Computed values

ordered Cd0.5Hg0.5Cl0.75I1.25 (space group Pmm2, No. 25) | PET-OMAD-S+D3(BJ) (machine-learned potential) (remark: doubtful: it relaxed to a cell whose proportions differ from the given one's by over 8%) | volume 32.1 Å³/atom
RuNi (space group P4/mmm, No. 123), cell parameters taken from RuIr | GGA-PBE | mean distance to the nearest neighbour 2.712 Å | mean distance from the Ni site to its 12 nearest neighbours 2.714 Å
Ca2ZnO2Cl2 (space group I4/mmm, No. 139) | GGA-PBEsol | energy of formation -2.30 eV/atom
Heusler MnRh2Sn (space group Fm-3m, No. 225) | PW91 | volume 15.7 Å³/atom; vs measured: volume = 15.27 Å³/atom (diffraction)
1T-hafnium disulfide | PBE+D3(BJ) | volume 21.5 Å³/atom
ZrCo6Ge3Si3 (space group P-6m2, No. 187) | r²SCAN | volume 12.3 Å³/atom
ordered Sn0.5Ge0.3Si0.2 (space group Cm, No. 8) | GFN1-xTB (tight binding) | volume 27.9 Å³/atom
YSc2GaN4 (space group I4/mmm) | HSE | computed smallest direct gap 1.543 eV
BiSb3Se3Te3 (space group R3m, No. 160), -2.25% biaxial strain in (001), no Poisson relaxation | r2SCAN+D3(BJ) | mean distance to the nearest neighbour 2.931 Å | shortest distance from Bi to its first shell of neighbours 3.000 Å | longest distance from Bi to its first shell of neighbours 3.054 Å
InAlSb2 (space group P3m1), +1.8% shear strain between [11-20] and [0001] | GGA-PBEsol (remark: without LO-TO splitting) | top optical phonon 304 cm-1
ordered In0.75Ga0.25P0.75Sb0.25 (space group Pm, No. 6) | GGA-PBEsol (remark: without LO-TO splitting) | top optical phonon 320 cm-1
bismuth ferrite (BiFeO3) (space group R3m, No. 160), under an applied pressure of 4 GPa | PET-OMat-S (machine-learned potential) | volume 12.9 Å³/atom; vs measured: BiFeO3 (R3c) at ambient pressure: volume = 12.48 Å³/atom (diffraction)